First-principles data

When the (111) face of AlZr3 [Pm-3m] (10.1 Å thin film) is calculated with WC (remark: doubtful: it includes the strain energy of another functional's geometry), the surface energy is 1.85 J/m2.
When Zn6PrLaSi4 [P6/mmm] is calculated with PET-OMat-S (machine-learned potential), the volume is 18.4 Å³/atom.
When the (110) face of Pb2SeTe [P4mm] (9.5 Å thin film) is calculated with HSE06@PBE, the calculated band gap is 1.04 eV. When bulk PbSe0.5Te0.5 (alloy, Fm-3m) is measured, the band gap is 0.3 eV (300 K, optical gap).
When a (001) film of MgZnO2 (about 11 Å thick, with Hg for the outermost Zn) is calculated with hybrid DFT (HSE06), the calculated smallest direct gap is 2.785 eV.
When a freestanding sheet of monoclinic indium monoselenide (thickness of 4 layers) is calculated with r²SCAN+D3(BJ), the mean electron effective mass is 0.32 m_e.
We ran DFT (PBE) on the (110) face of lanthanum hexaboride [Pm-3m] (11.8 Å thin film) and found that its work function is 4.90 eV. As measured, the (110) surface of LaB6 (Pm-3m) has a work function of 2.5 eV (single crystal, (110) face, 298 K, clean, photoelectron spectroscopy).
When AlGaZr4C2 [P-6m2] is calculated with DFT (PBE), the density of states within about 0.4 eV of the Fermi level is 0.394 states/eV per atom.
When the (010) face of Ni2GeSi [Pmc21] (11.2 Å thin film) is calculated with DFT (PBE) (remark: doubtful: it includes the strain energy of another functional's geometry), the surface energy is 1.92 J/m2.
We ran DFT (PBE) on the (11-20) face of In2PAs [P3m1] (4.3 Å thin film) and found that its calculated smallest direct gap is 1.908 eV.
We ran hybrid DFT (HSE06) on BiSb3Se3Te3 [Cm] and found that its calculated widest gap near the Fermi level is 0.438 eV and its calculated gap between filled and empty levels is 0.438 eV.
When a thin film exposing the (001) face of sodium thallide (~8 Å thick, outermost Na replaced by Mg) is calculated with LDA (VWN), the density of states within about 0.2 eV of the Fermi level is 0.694 states/eV per atom.
When the (0001) face of Sn3Ba [P63/mmc] (10.8 Å thin film) is calculated with DFT (PBEsol), the work function is 3.74 eV.
When the (10-10) face of B4 magnesium oxide (11.4 Å thin film) is calculated with HSE06@PBE, the calculated band gap is 4.51 eV. In the lab, bulk MgO (Fm-3m) shows a band gap of 7.7 eV (direct, optical).
We ran DFT (LDA) on a freestanding sheet of 1T-tantalum disulfide (thickness of 2 layers) and found that its work function is 5.35 eV. When TaS2 (P-3m1) is measured, the work function is 5.2 eV.
When the (100) face of Ni2YP2 [I4/mmm] (3.8 Å thin film) is calculated with PET-OMat-S (machine-learned potential), the surface energy is 1.39 J/m2.
When a neutral O vacancy (site 6 of 6) in AlGa3O6 [Cm] (30-atom simulation cell) is calculated with DFT (PBEsol), the mean outward shift of the defect site's first shell of neighbours is -0.120 Å and the largest shift of a host atom is 0.533 Å.
We ran PBE+D3(BJ) on a freestanding sheet of GeBi2I2 [R-3m] (thickness of 2 layers) and found that its cleavage energy is 0.27 J/m2.
We ran DFT (PBE) on a neutral W vacancy (site 1 of 2) in W2TaN3 [P31c] (36-atom simulation cell) and found that its density of states within about 0.4 eV of the Fermi level is 0.337 states/eV per atom.
When a neutral Pb-on-Cd antisite in PbCdTe2 [R-3m] (28-atom cell) is calculated with DFT (PBEsol), the density of states within about 0.4 eV of the Fermi level is 0.147 states/eV per atom.
We ran hybrid DFT (HSE06) on the (110) face of ZnCdTe2 [I-42d] (8.9 Å thin film) and found that its ionization energy is 5.72 eV.
When CuPt-ordered GaInSb2 is calculated with PET-OMat-S+D3(BJ) (machine-learned potential), the volume is 31.9 Å³/atom.
We ran HSEsol on MoW2S5Se [Cm] and found that its calculated band gap is 1.47 eV.
We ran PBE+D3(BJ) on a freestanding sheet of PtSnS2Se2 [Pm] (1-layer-thick film) and found that its calculated band gap is 0.86 eV.
When a Hg-for-Ga substitution in fluorite-type Ga2Au (on 1 of 16 sublattice sites) is calculated with DFT (r2SCAN), the substitution energy is 0.75 eV.
When SiGe5N8 [Pm] is calculated with HSEsol, the calculated widest gap near the Fermi level is 4.071 eV and the calculated gap between filled and empty levels is 4.071 eV.
When spinel cadmium indate is calculated with DFT (PBE), the volume is 14.5 Å³/atom. As measured, it has a volume of 13.75 Å³/atom (diffraction).
When the (11-20) face of tantalum phosphide [P-6m2] (11.6 Å thin film) is calculated with DFT (r2SCAN), the work function is 4.17 eV.
We ran DFT (PBEsol) on Al [Fm-3m] and found that its density of states within about 0.4 eV of the Fermi level is 0.388 states/eV per atom.
When a neutral Zr vacancy in TiZrN2 [R-3m] (32-atom simulation cell) is calculated with DFT (PBE), the density of states within about 0.4 eV of the Fermi level is 0.321 states/eV per atom.
We ran vdW-DF-cx on Zr3HfCN3 [Pmmm] and found that its density of states within about 0.4 eV of the Fermi level is 0.294 states/eV per atom.
When ThRu2Ge2 [I4/mmm] is calculated with DFT (PBEsol), the formation energy is -0.71 eV/atom.
We ran revTPSS on a Zn-for-Al substitution (site 1 of 3) in alumina [R-3] (on 1 of 16 sublattice sites) and found that its net spin moment of the cell is 1 μB and its largest spin moment on one atom is 0.142 μB.